Calculations on C (R-3m) (+2.4% biaxial strain parallel to (0001), zero out-of-plane strain) with LDA yield an energy relative to the unstrained cell of 36.85 meV/atom and a mean in-plane stress, positive in tension of 27.29 GPa. With PBE, we obtain for L10 TiGa a resistivity times mean free path, ρλ (in the basal plane) of 8.602 10⁻¹⁶ Ω m² and a resistivity times mean free path, ρλ (along c) of 12.54 10⁻¹⁶ Ω m². With r²SCAN+D3(BJ)-ATM, we obtain for W2N (I41/amd) a density of states within about 0.2 eV of the Fermi level of 0.533 states/eV per atom, a Drude plasma energy (mean over directions) of 5.714 eV, a Drude plasma energy (in the basal plane) of 5.947 eV, a Drude plasma energy (along c) of 5.216 eV, a resistivity times mean free path, ρλ (mean over directions) of 8.445 10⁻¹⁶ Ω m² and a resistivity times mean free path, ρλ (in the basal plane) of 7.941 10⁻¹⁶ Ω m². With revPBE, we obtain for GaBNP (P3m1) (-1.5% biaxial strain in the (0001) plane) an electron effective mass of 0.24 electron masses. With PBEsol, we obtain for MoAlN2 (P3m1) a resistivity times mean free path, ρλ (mean over directions) of 10.64 10⁻¹⁶ Ω m², a resistivity times mean free path, ρλ (in the basal plane) of 11.89 10⁻¹⁶ Ω m², a resistivity times mean free path, ρλ (along c) of 8.792 10⁻¹⁶ Ω m², a Poisson's ratio (Hill average) of 0.344, a longitudinal speed of sound in a polycrystal of 7.632 km/s and a transverse speed of sound in a polycrystal of 3.718 km/s. With PBEsol, we obtain for 2H-ZnSe (remark: without LO-TO splitting) a highest zone-center phonon of 214 cm⁻¹. Experimentally, ZnSe (zinc blende, F-43m) has a highest zone-centre phonon of 205 cm⁻¹ (powder, 300 K, Raman scattering). With HSE06@PBE, we obtain for hexagonal CdS (under 6 GPa pressure) a computed smallest direct gap of 2.319 eV. Measurements on CdS (hexagonal (wurtzite), P63mc) at ambient pressure find a band gap of 2.44 eV (powder, UV-Vis diffuse reflectance). With r²SCAN, we obtain for antiperovskite La3AlN (Pm-3m) (in the La3InN lattice) a phonon-limited resistivity at 300 K of 42.8 μΩ cm. Calculations on AlB2-type TiB2 (P6/mmm) (+1% biaxial strain in the (0001) plane) with PBEsol yield a lattice constant a of 3.048 Å, a lattice constant c of 3.170 Å, a density of 4.525 g/cm³, a mean distance to the nearest neighbour of 1.962 Å, a shortest distance from B to its first shell of neighbours of 1.759 Å and a longest distance from B to its first shell of neighbours of 1.759 Å. Experiment gives unstrained TiB2 (AlB2 type, P6/mmm) a = 3.025, c = 3.233 Å. Experiment gives unstrained TiB2 (P6/mmm) a density of 4.45 g/cm³ (ceramic). With PBEsol, we obtain for Ga2AlNP2 (Imm2) a lowest optical phonon at the zone centre (negative if imaginary) of 88.56 cm⁻¹, a mean lattice thermal conductivity at 300 K of 27.34 W/(m K) and a mean lattice thermal conductivity at 300 K with a single isotope of each element of 27.96 W/(m K). Calculations on rock-salt InN (Fm-3m) with PBEsol yield a shear modulus (Hill average) of 104.6 GPa, a Young's modulus (Hill average) of 262.7 GPa, an elastic constant C11 of 287.6 GPa, an elastic constant C12 of 124.7 GPa, an elastic constant C44 of 123.7 GPa and a highest zone-centre vibration of the computed cell of 479.0 cm⁻¹. Calculations on TiTaAl2 (P4/mmm) with LDA (remark: doubtful) yield a mean Fermi velocity of 3.927 10⁵ m/s.